DFT results

D0a Ni3Ta
functional: EAM (force field)
atomic volume: 12 Å³ per atom
lab value: volume 12.34 Å³/atom (diffraction)